[r2SCAN meta-GGA] Au2Al2SeS3 (C2): volume = 21.9 Å³/atom
[r2SCAN meta-GGA] La3PtIn (P21/m): volume = 30.8 Å³/atom
[r²SCAN+rVV10] C8H6BrNS (P212121): volume = 12.1 Å³/atom
[r²SCAN+rVV10] C5H12ClNO (P21/c): volume = 8.0 Å³/atom [experiment: volume 8.69 Å³/atom (100 K, diffraction)]
[r²SCAN+U] NaCeP4O12 (P21/c): volume = 13.3 Å³/atom
[r2SCAN meta-GGA] Sn6Ti10Si (P-31m): volume = 18.5 Å³/atom
[r2SCAN meta-GGA] AlPt6Y2 (C2/m): volume = 18.0 Å³/atom
[r2SCAN meta-GGA] TiRhPtCu (Pmmm): volume = 13.8 Å³/atom
[r²SCAN+U] TiCs3F6 (Immm): volume = 21.8 Å³/atom
[r2SCAN meta-GGA] TaNbPd (P4/nmm): volume = 16.9 Å³/atom
[r2SCAN meta-GGA] V2RhAu (P4/mmm): volume = 14.4 Å³/atom
[r2SCAN meta-GGA] Ru7Al5Ba20O44 (Pm): volume = 15.8 Å³/atom